BaSrNiAsO6 (space group F-43m) was studied in MACE-MPA-0 (machine-learned potential), where its shear modulus (Hill average) equals 73.95 GPa, its Young's modulus (Hill average) equals 186.2 GPa, its elastic constant C11 equals 210.0 GPa, its elastic constant C12 equals 87.88 GPa and its elastic constant C44 equals 84.04 GPa.

VW₃Ge₄Si₄ (space group Imm2) (2.5 GPa) was studied in PBE, where its volume equals 14.2 Å³ per atom.

Within TPSS, HfNbN₂ (space group P6̄m2) (+1.5% biaxial strain parallel to (0001)) is found to have a density of states within about 0.2 eV of the Fermi level of 0.399 states/eV per atom and a mean Fermi velocity of 4.309 10⁵ m/s.

chalcopyrite magnesium silicon nitride (-1.2% biaxial strain parallel to (001)) was studied in r2SCAN (remark: without LO-TO splitting), where its highest zone-center phonon frequency equals 892 cm⁻¹. Measurements on unstrained MgSiN2 (wurtzite-derived orthorhombic, Pna21) find a highest zone-centre phonon of 1026 cm⁻¹ (powder, Raman).

Within r2SCAN+rVV10, ordered Hf₀.₅Ti₀.₅O₂ (space group P2₁/m) (remark: doubtful) is found to have a hole mass (harmonic mean over directions) of 1.596 m_e.

ordered Ta₀.₅Nb₀.₅N (space group P6̄m2) was studied in PBEsol, where its volume equals 10.4 Å³ per atom.

Cs3KAg2As2 (space group Pm) was studied in PET-OMat-S (machine-learned potential), where its bulk modulus equals 13 GPa.

Mg₂LaNi₉ (space group R3̄m) (+1% biaxial strain in (0001), no Poisson relaxation) was studied in optB88-vdW, where its calculated band gap equals 0.00 eV.

Within PBE, tetragonal tungsten disilicide (-2.4% biaxial strain parallel to (001)) is found to have a lowest optical phonon at the zone centre (negative if imaginary) of 280.6 cm⁻¹.

Within PBE, MoCoAl2 (space group P4/mmm) (remark: doubtful: it includes the strain energy of another functional's geometry) is found to have a formation energy of -0.32 eV per atom.

Within PBEsol, Al₂Cu (space group C2/m) is found to have a formation energy of -0.07 eV per atom. Experimentally, Al2Cu (I4/mcm) has a formation enthalpy of -9.75 kcal/mol (298 K).

WTiO₄ (space group Cmmm) (+2% biaxial strain parallel to (010)) was studied in PET-OMat-S (machine-learned potential) (remark: doubtful: it relaxed to a cell whose proportions differ from the given one's by over 8%), where its volume equals 11.9 Å³ per atom.

Sr₃HfZr₂O₉ (space group P4/mmm) was studied in PBEsol, where its formation energy equals -3.40 eV per atom.

Within LDA, IrCu6Al (space group R-3m) (-3% biaxial strain in the (0001) plane) is found to have a density of states within about 0.2 eV of the Fermi level of 0.482 states/eV per atom, an energy relative to the unstrained cell of 24.99 meV/atom and a mean in-plane stress, positive in tension of -11.66 GPa.

Mg₂Zn₂SSe₃ (space group P3m1) (-0.5% biaxial strain parallel to (0001)) was studied in PBE0@PBE, where its calculated band gap equals 3.66 eV.

Within PBEsol, a free-standing 2D crystal of MoSe₂ (molybdenum diselenide) (remark: without LO-TO splitting) is found to have a highest zone-center phonon frequency of 356 cm⁻¹.

Within PBEsol, Co₂PdSi₆ (space group P3̄m1) is found to have a density of states within about 0.2 eV of the Fermi level of 0.248 states/eV per atom.

anatase iridium oxide (space group I4₁/amd) was studied in r2SCAN+rVV10, where its density of states within about 0.2 eV of the Fermi level equals 0.581 states/eV per atom.

GaInSb2 (space group F-43m) was studied in PBE+D3, where its formation energy equals -0.13 eV per atom.

Co₅Ni₂SiGe₃ (space group P6̄m2) (9 GPa) was studied in PBEsol, where its net magnetic moment equals 0.16 μB per atom.

Within PBE+D3(BJ), WZ indium arsenide is found to have a volume of 28.8 Å³ per atom. Measurements on InAs (F-43m) find a volume of 27.79 Å³/atom (diffraction).

Within rSCAN, Sn2CuO3 (space group Cmm2) is found to have a density of states within about 0.4 eV of the Fermi level of 0.239 states/eV per atom.

NbCu (space group P4/mmm) was studied in PBE, where its volume equals 15.1 Å³ per atom.

ordered Mo₀.₅W₀.₅S₂ (space group P6̄m2) was studied in LDA, where its calculated smallest direct gap equals 1.512 eV. Measurements on Mo0.5W0.5S2 (alloy, 2H, P63/mmc) find a smallest direct gap of 1.94 eV (80 K, reflectance spectroscopy).